Simulation summary

At the r2SCAN meta-GGA level, the Ni-Al-Ag-Cu compound Ni12AlAgCu2 [P-1] shows a volume of 11.2 Å³ per atom. According to N12, strontium cobalt nitride (Sr3CoN3) [Cmcm] has a volume of 17.3 Å³ per atom. At the DD-r2SCANH level, Ca3PClBr2 [P4/mmm] shows a computed band gap of 3.25 eV. At the HSE06+D3(BJ) level, C6N6O3 [P2_1/c] (at 6 GPa) shows a lowest optical phonon at the zone centre (negative if imaginary) of 34.43 cm⁻¹. According to HSE06 hybrid DFT, brannerite-type ZnV2O6 [C2/m] (+1.5% biaxial strain in the (010) plane) has a computed band gap of 3.71 eV. As measured, unstrained ZnV2O6 (C2/m) has a band gap of 2.09 eV (powder, diffuse reflectance). At the r2SCAN meta-GGA level, zirconium boride (ZrB) [Pnma] (on the lattice of TiB) shows a density of states within about 0.2 eV of the Fermi level of 0.497 states/eV per atom, a shear modulus (Hill average) of 200.2 GPa, a Young's modulus (Hill average) of 508.1 GPa, a Poisson's ratio (Hill average) of 0.269, a longitudinal speed of sound in a polycrystal of 8.896 km/s and a transverse speed of sound in a polycrystal of 5.004 km/s. According to r2SCAN-L, magnesium zinc oxide (MgZnO2) [I-42d] (+0.75% biaxial strain in the (001) plane) has an electron effective mass of 0.30 electron masses. At the MACE-MPA-0+D3(BJ) (machine-learned potential) level, CdTiO3 [Pnma] shows a volume of 11.1 Å³ per atom. When CdTiO3 (Pna21) is measured, the volume is 11.03 Å³/atom (diffraction). At the PET-OMat-S (machine-learned potential) level, the Hf-Ti-Zn compound HfTi2Zn3 [P4/mmm] shows a formation energy of -0.20 eV per atom. According to PBEsol+D3(BJ), δ-AuSn (+2% biaxial strain in the (0001) plane) has a volume of 22.4 Å³ per atom. Experiment gives unstrained AuSn (P63/mmc) a volume of 22.35 Å³/atom (diffraction). According to HSE06 hybrid DFT, C8H28F10N4O2Ti2 [P21/c] (remark: not the ground state) has a computed smallest direct gap of 2.231 eV and a largest spin moment on one atom of 0.000 μB. At the r2SCAN meta-GGA level, the Ti-Ag compound TiAg [Pm-3m] shows a bulk modulus of 116 GPa. At the TASK level, the Zr-Ir-Ni-Sn compound ZrIrNiSn [R3m] (+1.2% uniaxial strain along [11-20]) shows a computed band gap of 0.00 eV. At the DFT (PBEsol) level, B4P3As [P3m1] (+2.4% shear strain between [11-20] and [1-100]) shows a static dielectric constant of 9.5. According to r2SCAN meta-GGA, LaYFe2CGe2 [Cm] (-0.5% uniaxial strain along [100]) has a longest distance from La to its first shell of neighbours of 2.726 Å and a mean transverse strain of 0.097 %. According to r2SCAN meta-GGA, GeSiO4 [I41md] (+3% biaxial strain in the (001) plane, other dimensions held) (remark: without LO-TO splitting) has a highest zone-center phonon of 843 cm⁻¹.